According to r2SCAN meta-GGA, Co2Ga3 (P-3m1) (remark: the magnetic order is undecided) has a largest atomic moment of 0.71 μB, a magnetisation of 0.23 T, a size of the spin polarisation at Fermi level of 43 % and a lead of parallel spins over the best other order of 1 meV per magnetic atom.
According to r2SCAN meta-GGA, CoNi7 (Fm-3m) has a largest atomic moment of 1.96 μB, a magnetisation of 0.95 T, a size of the spin polarisation at Fermi level of 72 % and a lead of parallel spins over the best other order of 38 meV per magnetic atom.
At the r²SCAN+U level, Li2MnFeO4 (Imma) (remark: the magnetic order is undecided) shows a largest atomic moment of 3.97 μB, a magnetisation of 0.80 T and a lead of parallel spins over the best other order of -25 meV per magnetic atom.
According to r2SCAN meta-GGA, KBa2SrRu2O9 (P63/mmc) has a largest atomic moment of 1.19 μB, a magnetisation of 0.00 T, a size of the spin polarisation at Fermi level of 0.00 % and a lead of parallel spins over the best other order of -17 meV per magnetic atom.
According to r²SCAN+rVV10, Sr23MoSi7PO8 (Pm) has a largest atomic moment of 2.30 μB, a magnetisation of 0.00 T and a lead of parallel spins over the best other order of -26 meV per magnetic atom.
According to r2SCAN meta-GGA, Ba8MgSc3Nb4O24 (Pm-3m) (remark: the magnetic order is undecided) has a largest atomic moment of 0.06 μB, a magnetisation of 0.02 T and a size of the spin polarisation at Fermi level of 52 %.
At the r2SCAN meta-GGA level, Ti2NiPt (Pmmn) (remark: the magnetic order is undecided) shows a largest atomic moment of 0.25 μB, a magnetisation of 0.00 T, a size of the spin polarisation at Fermi level of 0.00 % and a lead of parallel spins over the best other order of -4 meV per magnetic atom.
According to r²SCAN+rVV10, Rb2Sr2Ca5 (P4/nmm) (remark: the magnetic order is undecided) has a largest atomic moment of 0.05 μB, a magnetisation of 0.01 T, a size of the spin polarisation at Fermi level of 19 % and a lead of parallel spins over the best other order of 7 meV per magnetic atom.
In experiments on LiFeO2 (tetragonal, I41/amd), the ordered moment is 4.5 μB (for Fe, 77 K). According to r2SCAN meta-GGA, lithium iron(III) oxide (C2/m) (remark: the magnetic order is undecided) has a largest atomic moment of 3.88 μB, a magnetisation of 0.00 T and a lead of parallel spins over the best other order of -10 meV per magnetic atom.
According to r2SCAN meta-GGA, ThNi (Cmcm) (remark: the magnetic order is undecided) has a largest atomic moment of 0.04 μB, a magnetisation of 0.03 T, a size of the spin polarisation at Fermi level of 17 % and a lead of parallel spins over the best other order of 1 meV per magnetic atom.
According to r2SCAN meta-GGA, Cu7O4 (R-3m) (remark: the magnetic order is undecided) has a largest atomic moment of 0.11 μB, a magnetisation of 0.07 T, a size of the spin polarisation at Fermi level of 55 % and a lead of parallel spins over the best other order of 1 meV per magnetic atom.
According to r2SCAN meta-GGA, AgNb2O6 (I222) has a largest atomic moment of 0.44 μB, a magnetisation of 0.00 T and a lead of parallel spins over the best other order of -15 meV per magnetic atom.
According to r2SCAN meta-GGA, LaGdUO6 (C2/m) has a largest atomic moment of 6.85 μB, a magnetisation of 0.00 T and a lead of parallel spins over the best other order of -1 meV per magnetic atom.
According to r²SCAN+U, Mg9Ni6Ga4O21 (P-1) (remark: the magnetic order is undecided) has a largest atomic moment of 1.67 μB, a magnetisation of 0.12 T and a lead of parallel spins over the best other order of -22 meV per magnetic atom.
According to r2SCAN meta-GGA, Cu2NiAlS4 (Pc) has a largest atomic moment of 1.33 μB, a magnetisation of 0.00 T and a lead of parallel spins over the best other order of -12 meV per magnetic atom.
According to r2SCAN meta-GGA, CaMn(BO3)2 (R-3c) has a largest atomic moment of 2.54 μB, a magnetisation of 0.00 T and a lead of parallel spins over the best other order of -1 meV per magnetic atom.
Experimentally, Fe2AlB2 (Cmmm) has an ordered moment of 1.3 μB (for Fe, at 8 K, by neutron diffraction, on a powder). Experimentally, Fe2AlB2 (orthorhombic Fe2AlB2 type, Cmmm) has a saturation moment per atom of 0.5 μB (powder, SQUID magnetometry). According to r2SCAN meta-GGA, Fe2AlB2 (Pbam) has a largest atomic moment of 1.59 μB, a magnetisation of 0.78 T, a size of the spin polarisation at Fermi level of 85 % and a lead of parallel spins over the best other order of 52 meV per magnetic atom.
According to r2SCAN meta-GGA, Cr2Si (I4/mcm) has a largest atomic moment of 2.73 μB, a magnetisation of 0.00 T, a size of the spin polarisation at Fermi level of 0.00 % and a lead of parallel spins over the best other order of -221 meV per magnetic atom.
According to r²SCAN+rVV10, LiCo3Ga4 (Im-3m) (remark: the magnetic order is undecided) has a largest atomic moment of 0.91 μB, a magnetisation of 0.00 T, a size of the spin polarisation at Fermi level of 0.00 % and a lead of parallel spins over the best other order of -4 meV per magnetic atom.
At the r²SCAN+U level, Mg12Ni23VO36 (Cm) shows a largest atomic moment of 2.22 μB, a magnetisation of 0.02 T and a lead of parallel spins over the best other order of -70 meV per magnetic atom.
According to r2SCAN meta-GGA, Mn4Fe3CuAs4 (P4/nmm) (remark: the magnetic order is undecided) has a largest atomic moment of 3.89 μB, a magnetisation of 0.18 T, a size of the spin polarisation at Fermi level of 33 % and a lead of parallel spins over the best other order of -135 meV per magnetic atom.
According to r2SCAN meta-GGA, cobalt pyrovanadate (P-1) has a largest atomic moment of 2.52 μB, a magnetisation of 0.00 T and a lead of parallel spins over the best other order of -5 meV per magnetic atom.
According to r2SCAN meta-GGA, TlV8Se14S2 (P2/m) (remark: the magnetic order is undecided) has a largest atomic moment of 1.43 μB, a magnetisation of 0.18 T, a size of the spin polarisation at Fermi level of 45 % and a lead of parallel spins over the best other order of 0.0 meV per magnetic atom.
At the r2SCAN meta-GGA level, Pt2Ti9N8 (I4/mmm) (remark: the magnetic order is undecided) shows a largest atomic moment of 0.61 μB, a magnetisation of 0.05 T, a size of the spin polarisation at Fermi level of 5 % and a lead of parallel spins over the best other order of 1 meV per magnetic atom.
In experiments on DyFeO3 (Pnma), the saturation magnetisation is 0.0128 T. At the r²SCAN+U level, DyFeO3 (Pnma) (remark: 4f moments left out) shows a largest atomic moment of 3.93 μB, a magnetisation of 0.00 T and a lead of parallel spins over the best other order of -207 meV per magnetic atom.
According to r2SCAN meta-GGA, MgVRh2 (Fm-3m) has a largest atomic moment of 1.16 μB, a magnetisation of 0.00 T, a size of the spin polarisation at Fermi level of 0.00 % and a lead of parallel spins over the best other order of -6 meV per magnetic atom.
According to r²SCAN+rVV10, Ba3Ca2Bi3 (P63/mcm) has a largest atomic moment of 0.07 μB, a magnetisation of 0.04 T and a size of the spin polarisation at Fermi level of 19 %.
According to r²SCAN+rVV10, Cs2Ba5S2 (P-3m1) has a largest atomic moment of 0.13 μB, a magnetisation of 0.06 T and a size of the spin polarisation at Fermi level of 19 %.
According to r2SCAN meta-GGA, Mn3Ru6Sn2Sb (P-3m1) has a largest atomic moment of 3.72 μB, a magnetisation of 0.00 T, a size of the spin polarisation at Fermi level of 0.00 % and a lead of parallel spins over the best other order of -99 meV per magnetic atom.
According to r²SCAN+rVV10, MoIn26SnP26 (F-43m) has a largest atomic moment of 1.77 μB, a magnetisation of 0.00 T and a lead of parallel spins over the best other order of -6 meV per magnetic atom.
According to r2SCAN meta-GGA, La2FeIr2 (Cmce) has a largest atomic moment of 3.00 μB, a magnetisation of 0.00 T, a size of the spin polarisation at Fermi level of 0.00 % and a lead of parallel spins over the best other order of -49.6 meV per magnetic atom.
According to r2SCAN meta-GGA, Fe2RhAu2 (I4/mmm) (remark: the magnetic order is undecided) has a largest atomic moment of 3.35 μB, a magnetisation of 1.17 T, a size of the spin polarisation at Fermi level of 64 % and a lead of parallel spins over the best other order of 0.9 meV per magnetic atom.